{"formula": "In2PSb(11-20) slab", "sg": "P3m1", "case": "film thickness 6.7 Å", "xc": "HSE06", "computed E_gap [eV]": 1.30}
{"formula": "Cd2SeTe", "sg": "P3m1", "case": "(11-20) surface, 9.1 Å film", "xc": "PBE", "computed E_gap [eV]": 1.48}
{"formula": "wurtzite cadmium telluride(11-20) slab", "sg": "P63mc", "case": "film thickness 9.2 Å", "xc": "LDA", "computed E_gap [eV]": 1.70, "lab value": "CdTe (P63mc): band gap 1.47 eV (film, UV-Vis absorption)"}
{"formula": "germanium diiodide", "sg": "R-3m", "case": "ultrathin sheet, 3-layer-thick film", "xc": "rev-vdW-DF2", "computed E_gap [eV]": 1.98, "lab value": "bulk GeI2 (P-3m1): band gap 2.59 eV (optical measurement)"}
{"formula": "SnGeS2", "sg": "Pmc21", "case": "ultrathin sheet, number of layers: 1", "xc": "LDA", "computed E_gap [eV]": 1.35}
{"formula": "Sn4Ge2PbSi", "sg": "Pm", "xc": "PBEsol", "computed E_gap [eV]": 0.00}
{"formula": "Li2TaNbO6", "sg": "R3", "xc": "GW (G0W0@PBE)", "computed E_gap [eV]": 5.94}
{"formula": "Ge2N2O", "sg": "Cmc21", "xc": "LDA", "computed E_gap [eV]": 2.63}
{"formula": "HfSSe", "sg": "P3m1", "case": "ultrathin sheet, 4-layer-thick film", "xc": "HSE06@PBE", "computed E_gap [eV]": 1.35}
{"formula": "pyrite-type tin dioxide", "xc": "PBEsol", "computed E_gap [eV]": 0.81, "lab value": "SnO2 (P42/mnm): band gap 3.5 eV (approximate)"}
{"formula": "monoclinic hafnium oxide(0 1 0) slab", "sg": "P21/c", "case": "film thickness 5.2 Å", "xc": "HSE06@PBE", "computed E_gap [eV]": 3.43, "lab value": "bulk HfO2 (monoclinic, P21/c): band gap 5.8 eV"}
{"formula": "GeSb2Se2Te2", "sg": "R3m", "xc": "rSCAN", "computed E_gap [eV]": 0.36}
{"formula": "Sn2SiGeO8", "sg": "Pm", "xc": "HSE06", "computed E_gap [eV]": 3.33}
{"formula": "InGaAlP3", "sg": "P3m1", "xc": "revPBE", "computed E_gap [eV]": 1.12}
{"formula": "rutile titanium dioxide(1 0 1) slab", "case": "film thickness 10.0 Å", "xc": "PBE", "computed E_gap [eV]": 2.15, "lab value": "bulk TiO2 (rutile, P42/mnm): band gap 3.05 eV (approximate)"}
{"formula": "Cs2H6SnO6", "sg": "R-3", "xc": "PBE0@PBE", "computed E_gap [eV]": 6.03}
{"formula": "Nb2RuWO8", "sg": "P-1", "xc": "HSE06", "computed E_gap [eV]": 0.00}
{"formula": "wurtzite zinc oxide(10-10) slab", "case": "film thickness 8.5 Å", "xc": "PBEsol", "computed E_gap [eV]": 0.98, "lab value": "bulk ZnO (wurtzite, P63mc): band gap 3.2 eV"}
{"formula": "MgZnO2(1 0 0) slab", "sg": "Pmn21", "case": "film thickness 8.2 Å", "xc": "HSE06@PBE", "computed E_gap [eV]": 3.92, "lab value": "MgZnO2 (alloy, P63mc): band gap 4.5 eV (film)"}
{"formula": "AlCu(11-20) slab", "sg": "P-6m2", "case": "film thickness 5.6 Å", "xc": "PBEsol", "computed E_gap [eV]": 0.00, "lab value": "bulk AlCu (C2/m): band gap 0 eV (metallic, no gap)"}
{"formula": "Na6O2BrCl", "sg": "Fm-3m", "xc": "HSE06@PBE", "computed E_gap [eV]": 3.58}
{"formula": "Al2NP(11-20) slab", "sg": "P3m1", "case": "film thickness 5.2 Å", "xc": "PBEsol+D3", "computed E_gap [eV]": 1.35}
{"formula": "HfTiMo2O8", "sg": "P2", "xc": "PBEsol", "computed E_gap [eV]": 0.00}
{"formula": "orthorhombic calcium hafnate", "xc": "HSE06@PBE", "computed E_gap [eV]": 6.47}
{"formula": "rocksalt indium phosphide(1 1 0) slab", "sg": "Fm-3m", "case": "film thickness 7.8 Å", "xc": "rev-vdW-DF2", "computed E_gap [eV]": 0.00, "lab value": "bulk InP (zincblende, F-43m): band gap 1.34 eV (300 K)"}
{"formula": "SnSSe", "sg": "Pmn21", "xc": "HSE06", "computed E_gap [eV]": 1.26, "lab value": "SnSSe (alloy, P-3m1): band gap 1.59 eV (nanostructure, diffuse reflectance)"}
{"formula": "BiSb3S6", "sg": "Cm", "xc": "GLLB-SC", "computed E_gap [eV]": 2.00}
{"formula": "LaRu3Si2", "sg": "P6/mmm", "xc": "r2SCAN", "computed E_gap [eV]": 0.00, "lab value": "LaRu3Si2 (phase not stated): band gap 0 eV (a metal, no gap)"}
{"formula": "GeSiN2O(0 1 0) slab", "sg": "Cc", "case": "film thickness 5.6 Å", "xc": "HSE06@PBE", "computed E_gap [eV]": 3.42}
{"formula": "K2NiF4-type barium orthoplumbate(0 0 1) slab", "case": "film thickness 19.9 Å", "xc": "optB88-vdW", "computed E_gap [eV]": 1.30, "lab value": "bulk Ba2PbO4 (I4/mmm): band gap 1.45 eV (powder, diffuse reflectance)"}
{"formula": "In3PAsSb", "case": "thin (100)-oriented layer, approximately 9 Å in thickness, {100}-oriented with respect to the parent tetragonal axes", "xc": "PBE", "computed E_gap [eV]": 0.56}
{"formula": "VTaC2", "sg": "P-6", "xc": "revPBE", "computed E_gap [eV]": 0.00}